r2SCAN gives the W-Ir-Cu compound WIr2Cu (I4/mmm, #139) a 300 K lattice-scattering resistivity in the basal plane of 12.49 micro-ohm cm, a c-axis resistivity due to electron-phonon scattering at 300 K of 6.555 micro-ohm cm, an EPC constant λ of 0.265 and a 300 K electron mean free path of 11.45 nm. PBEsol predicts that Sc2CSe (P6_3/mmc, #194) (remark: doubtful) has a 300 K lattice-scattering resistivity in the basal plane of 39.37 micro-ohm cm, a c-axis resistivity due to electron-phonon scattering at 300 K of 84.97 micro-ohm cm, an EPC constant λ of 0.176 and a 300 K electron mean free path of 12.72 nm. r2SCAN predicts that Hf3MoRu2 (P4/mmm) has a 300 K lattice-scattering resistivity in the basal plane of 12.23 micro-ohm cm, a c-axis resistivity due to electron-phonon scattering at 300 K of 17.76 micro-ohm cm, an EPC constant λ of 0.409 and a 300 K electron mean free path of 9.536 nm. r2SCAN gives ZrHfCN (P-6m2, #187) a 300 K lattice-scattering resistivity in the basal plane of 43.50 micro-ohm cm, a c-axis resistivity due to electron-phonon scattering at 300 K of 25.20 micro-ohm cm, an EPC constant λ of 0.527 and a 300 K electron mean free path of 5.786 nm. PBEsol gives Sc3Cu4Si2 (scandium copper silicide) (P-62m, #189) (on the lattice of Sc3Zn4Si2) a 300 K lattice-scattering resistivity in the basal plane of 35.35 micro-ohm cm, a c-axis resistivity due to electron-phonon scattering at 300 K of 18.80 micro-ohm cm, an EPC constant λ of 0.331 and a 300 K electron mean free path of 5.417 nm. r2SCAN predicts that dihafnium sulfide (P-3m1, #164) has a 300 K lattice-scattering resistivity in the basal plane of 30.37 micro-ohm cm, a c-axis resistivity due to electron-phonon scattering at 300 K of 14.95 micro-ohm cm, an EPC constant λ of 0.212 and a 300 K electron mean free path of 11.93 nm. r2SCAN gives the Pd-In compound Pd5In (P-6m2, #187) (on the lattice of Ag5In) a 300 K lattice-scattering resistivity in the basal plane of 48.77 micro-ohm cm, a c-axis resistivity due to electron-phonon scattering at 300 K of 76.01 micro-ohm cm, an EPC constant λ of 0.926 and a 300 K electron mean free path of 3.190 nm. PBEsol gives W2Si (tungsten silicide) (I4/mcm, #140) a 300 K lattice-scattering resistivity in the basal plane of 29.23 micro-ohm cm, a c-axis resistivity due to electron-phonon scattering at 300 K of 15.30 micro-ohm cm, an EPC constant λ of 0.555 and a 300 K electron mean free path of 4.503 nm. r2SCAN gives lutetium monotelluride (P4/nmm, #129) (remark: doubtful) a 300 K lattice-scattering resistivity in the basal plane of 72.17 micro-ohm cm, an EPC constant λ of 1.214 and a 300 K electron mean free path of 2.167 nm. PBEsol predicts that ZrIrP (zirconium iridium phosphide) (P-62m, #189) (remark: doubtful) has a 300 K lattice-scattering resistivity in the basal plane of 434.8 micro-ohm cm, a c-axis resistivity due to electron-phonon scattering at 300 K of 330.3 micro-ohm cm, an EPC constant λ of 2.760 and a 300 K electron mean free path of 0.967 nm. r2SCAN predicts that the Sr-Al compound SrAl (P6_3/mmc, #194) (remark: doubtful) has a 300 K lattice-scattering resistivity in the basal plane of 25.39 micro-ohm cm, a c-axis resistivity due to electron-phonon scattering at 300 K of 74.90 micro-ohm cm, an EPC constant λ of 0.154 and a 300 K electron mean free path of 17.16 nm. PBEsol gives PdCu3 (P63/mmc) a 300 K lattice-scattering resistivity in the basal plane of 3.140 micro-ohm cm, a c-axis resistivity due to electron-phonon scattering at 300 K of 2.959 micro-ohm cm, an EPC constant λ of 0.120 and a 300 K electron mean free path of 29.66 nm. r2SCAN predicts that Cu3Si (I4/mmm) has a 300 K lattice-scattering resistivity in the basal plane of 5.397 micro-ohm cm, a c-axis resistivity due to electron-phonon scattering at 300 K of 6.924 micro-ohm cm, an EPC constant λ of 0.260 and a 300 K electron mean free path of 16.64 nm. In experiments on Cu3Si (phase not stated), the resistivity is 53 μΩ cm (film, 293 K). r2SCAN predicts that the Ca-Ru-Ga compound CaRu2Ga3 (P6/mmm, #191) has a 300 K lattice-scattering resistivity in the basal plane of 91.94 micro-ohm cm, a c-axis resistivity due to electron-phonon scattering at 300 K of 24.18 micro-ohm cm, an EPC constant λ of 0.482 and a 300 K electron mean free path of 4.497 nm. PBEsol predicts that Hf2TaV3N6 (R32) (on the lattice of Hf2TaNb3N6) has a 300 K lattice-scattering resistivity in the basal plane of 121.6 micro-ohm cm, a c-axis resistivity due to electron-phonon scattering at 300 K of 72.28 micro-ohm cm, an EPC constant λ of 0.595 and a 300 K electron mean free path of 2.205 nm. r2SCAN predicts that Hf2TaCN2 (I4/mmm) has a 300 K lattice-scattering resistivity in the basal plane of 16.18 micro-ohm cm, a c-axis resistivity due to electron-phonon scattering at 300 K of 56.78 micro-ohm cm, an EPC constant λ of 0.780 and a 300 K electron mean free path of 4.418 nm. r2SCAN predicts that the Y-Pd-Ga compound YPd5Ga (P4/mmm, #123) (on the lattice of YPd5Si) has a 300 K lattice-scattering resistivity in the basal plane of 9.130 micro-ohm cm, a c-axis resistivity due to electron-phonon scattering at 300 K of 10.36 micro-ohm cm, an EPC constant λ of 0.154 and a 300 K electron mean free path of 20.14 nm. r2SCAN predicts that HfTiNbC3 (hafnium titanium niobium carbide) (I4mm, #107) has a 300 K lattice-scattering resistivity in the basal plane of 23.11 micro-ohm cm, a c-axis resistivity due to electron-phonon scattering at 300 K of 17.67 micro-ohm cm, an EPC constant λ of 0.503 and a 300 K electron mean free path of 6.733 nm. PBEsol gives YB2C2 (I4/mcm, #140) a 300 K lattice-scattering resistivity in the basal plane of 12.79 micro-ohm cm, a c-axis resistivity due to electron-phonon scattering at 300 K of 14.51 micro-ohm cm, an EPC constant λ of 0.449 and a 300 K electron mean free path of 11.15 nm. In the lab, YB2C2 (P4/mbm) shows an electron–phonon coupling constant of 0.4 (polycrystal, by McMillan's formula, McMillan formula with Tc = 1.0 K). r2SCAN predicts that the Y-Sc-Sn compound YScSn (P4/nmm, #129) has a 300 K lattice-scattering resistivity in the basal plane of 54.30 micro-ohm cm, a c-axis resistivity due to electron-phonon scattering at 300 K of 66.10 micro-ohm cm, an EPC constant λ of 0.223 and a 300 K electron mean free path of 5.518 nm. PBEsol gives SrPtCu (P-6m2) (on the lattice of SrPtZn) a 300 K lattice-scattering resistivity in the basal plane of 5.999 micro-ohm cm, a c-axis resistivity due to electron-phonon scattering at 300 K of 18.08 micro-ohm cm, an EPC constant λ of 0.136 and a 300 K electron mean free path of 22.33 nm. PBEsol predicts that hafnium indium carbide MAX phase (at 4 GPa) has a 300 K lattice-scattering resistivity in the basal plane of 8.444 micro-ohm cm, a c-axis resistivity due to electron-phonon scattering at 300 K of 39.68 micro-ohm cm, an EPC constant λ of 0.156 and a 300 K electron mean free path of 17.16 nm. In experiments on Hf2InC (P63/mmc) at ambient pressure, the resistivity is 19 μΩ cm (300 K) and the resistivity is 20 μΩ cm (polycrystal, 295 K). r2SCAN predicts that BaSrCa2Pt (P4/mmm) has a 300 K lattice-scattering resistivity in the basal plane of 34.51 micro-ohm cm, a c-axis resistivity due to electron-phonon scattering at 300 K of 43.61 micro-ohm cm, an EPC constant λ of 0.205 and a 300 K electron mean free path of 8.579 nm. r2SCAN gives the W-Mo compound WMo (P4_2/mmc, #131) a 300 K lattice-scattering resistivity in the basal plane of 16.83 micro-ohm cm, a c-axis resistivity due to electron-phonon scattering at 300 K of 16.41 micro-ohm cm, an EPC constant λ of 0.307 and a 300 K electron mean free path of 9.081 nm.